| formula | space group | measured | functional | formation energy per atom [eV atom⁻¹] |
|---|---|---|---|---|
| I2Sc2Si | R-3m | - | r2SCAN+rVV10 | -1.16 |
| NRa3Sb | Pm-3m | - | r2SCAN+rVV10 | -0.84 |
| Mg2Si | Pnma | Mg2Si (Fm-3m): formation enthalpy = -67 kJ/mol | r²SCAN | -0.12 |
| vacancy-ordered double perovskite Br6Rb2Sn | Fm-3m | - | r2SCAN+rVV10 | -1.40 |